Compound; Symmetry; System; Functional; Remark; Result; experiment
orthorhombic Sn3PbO8; Cmmm; -; r2SCAN; -; calculated band gap 0.7 eV; -
hexagonal AuLuGe; P63mc; -; MACE-MPA-0 (machine-learned potential); -; cell volume per atom 20 Å³/atom; volume 19.68 Å³/atom (diffraction)
Pb2HfNbO6; P4/mmm; +4.5% shear strain between [110] and [001]; optB88-vdW; -; density of states within about 0.2 eV of the Fermi energy 0.325 states/eV per atom; -
α-Al2O3; R-3c; -; LDA; -; calculated minimum direct band gap 5.996 eV; band gap 8.8 eV
trigonal In6N5P; P3m1; -; GFN1-xTB (tight binding); -; cell volume per atom 19 Å³/atom; -
GaAl2P2Sb; P3m1; -; PET-OMat-S (machine-learned potential); -; "single-crystal elastic constant C44 29.19 GPa; Hill-averaged Poisson ratio 0.271; empirical Vickers hardness estimate 5.111 GPa; v_L (polycrystal) 5.486 km/s; shear sound speed (polycrystalline) 3.074 km/s; elastic Debye temperature θ_D 354.4 K"; -
Ba2YNbO6; Fm-3m; -; PBEsol; doubtful; softest optical mode frequency at q = 0 (negative if unstable) -84.53 cm^-1; -
rutile MgF2; P42/mnm; -; HSE06; -; calculated minimum direct band gap 9.348 eV; band gap 12.4 eV (reflectance)
cubic Fe; Fm-3m; -; RPBE; doubtful; "density of states within about 0.2 eV of the Fermi energy 1.794 states/eV per atom; average electron speed at the Fermi level 3.469 10⁵ m/s; VRH shear modulus G 163.6 GPa; isotropic Young's modulus in the Voigt–Reuss–Hill (VRH) scheme 407.4 GPa; single-crystal elastic constant C11 397.9 GPa; single-crystal elastic constant C12 200.9 GPa"; Fe (bcc, Im-3m): shear modulus 81.6 GPa, Young's modulus 211 GPa
Sr2VMoO6; Fm-3m; -; PBEsol; "not the ground state; doubtful"; "density of states within about 0.2 eV of the Fermi energy 0.348 states/eV per atom; VRH shear modulus G 102.7 GPa; isotropic Young's modulus in the Voigt–Reuss–Hill (VRH) scheme 262.9 GPa; single-crystal elastic constant C11 360.9 GPa; single-crystal elastic constant C12 119.2 GPa; single-crystal elastic constant C44 92.04 GPa"; -
orthorhombic GaAgSSe; Amm2; -; PBE+D3(BJ); -; softest optical mode frequency at q = 0 (negative if unstable) 49.82 cm^-1; -
tetragonal AgCuCl2; P4/mmm; -; PET-MAD-S 1.6 (machine-learned potential); -; cell volume per atom 19 Å³/atom; -
orthorhombic AlBAs2; Amm2; -; LDA; -; density of states within about 0.4 eV of the Fermi energy 0.115 states/eV per atom; -
rhombohedral ordered Sn1.5Si1.5N4; R3; -; PET-OMAD-S (machine-learned potential); -; "single-crystal elastic constant C44 66.41 GPa; Hill-averaged Poisson ratio 0.322; empirical Vickers hardness estimate 10.59 GPa; v_L (polycrystal) 7.038 km/s; shear sound speed (polycrystalline) 3.608 km/s; elastic Debye temperature θ_D 523.3 K"; -
B2 ScAg; -; -; PBEsol; without LO-TO splitting; highest Γ-point phonon frequency 167 cm^-1; -
Y2ScAlN4; R3m; -; HSE03; -; calculated band gap 1.0 eV; -